DFT results

| Formula | Symmetry | Case | Theory | Remark | Top optical phonon [cm⁻¹] | measured |
|---|---|---|---|---|---|---|
| LaLuCu<sub>2</sub>O<sub>2</sub>Se<sub>2</sub> | P4mm, no. 99 | - | HSE | without LO-TO splitting | 491 | - |
| ordered AgBr<sub>0.2</sub>I<sub>0.8</sub> | I4/mmm, no. 139 | +2% biaxial strain in the (110) plane, other dimensions held | GGA-PBEsol | without LO-TO splitting | 110 | - |
| VRu<sub>2</sub>Zn | P4/mmm, no. 123 | -1.5% uniaxial strain along [110] | r²SCAN | without LO-TO splitting | 273 | - |
| CoNi<sub>2</sub> | I4/mmm, no. 139 | +1% biaxial strain in the (001) plane, other dimensions held | GGA-PBEsol | without LO-TO splitting | 280 | - |
| BaCu<sub>2</sub>SiS<sub>4</sub> | I-42m, no. 121 | - | MACE-MPA-0 (machine-learned potential) | without LO-TO splitting | 477 | - |
| Ga<sub>2</sub>AlBAs<sub>4</sub> | P3m1, no. 156 | - | GGA-PBEsol | without LO-TO splitting | 599 | - |
| Mg<sub>3</sub>Hf<sub>4</sub>Zr<sub>2</sub> | P-1, no. 2 | at 1 GPa | r²SCAN | without LO-TO splitting | 253 | - |
| ordered Sc<sub>0.2</sub>In<sub>0.4</sub>Ga<sub>0.4</sub>N | R3m, no. 160 | - | MACE-MPA-0 (machine-learned potential) | without LO-TO splitting | 643 | - |
| ordered PbSe<sub>0.5</sub>Te<sub>0.5</sub> | P4/nmm, no. 129 | +1.6% biaxial strain in the (001) plane | r²SCAN | without LO-TO splitting | 125 | - |
| AsPO<sub>2</sub>F<sub>6</sub> | P-1, no. 2 | at 8 GPa | HSE06+D3(BJ) | without LO-TO splitting | 1242 | - |
| SnGeBi2Te5 | R3m | +2.4% uniaxial strain along [1-100] | rVV10 | without LO-TO splitting | 157 | - |
| ZnAl2O4 spinel | Fd-3m | -1.5% uniaxial strain along [110] | PET-OMAD-S (machine-learned potential) | without LO-TO splitting | 753 | unstrained ZnAl2O4 (Fd-3m): highest zone-centre phonon = 758 cm⁻¹ (single crystal, Raman) |
| ZrAl2 | P6/mmm | -4.5% uniaxial strain along [1-100] | GGA-PBEsol | without LO-TO splitting | 455 | - |
| LuHfNO<sub>2</sub> | I2<sub>1</sub>2<sub>1</sub>2<sub>1</sub>, no. 24 | - | GGA-PBEsol | without LO-TO splitting | 852 | - |
| In<sub>4</sub>Al<sub>3</sub>P<sub>6</sub>Sb | Cm, no. 8 | +1.5% shear strain between [001] and [010] | GGA-PBEsol | without LO-TO splitting | 426 | - |
| Pb<sub>4</sub>CdS<sub>3</sub>Se<sub>2</sub> | I4mm, no. 107 | - | MACE-MPA-0 (machine-learned potential) | without LO-TO splitting | 225 | - |